Simulation summary

formula	symmetry	system	theory	result	experiment
2H-aluminium nitride	-	-	PBE+SOC	cell volume per atom 10.6 Å³/atom	volume 10.43 Å³/atom (diffraction)
ordered GaP0.5As0.5	P3m1, no. 156	using the In2PAs cell parameters	GFN1-xTB (tight binding)	K_0 28 GPa	-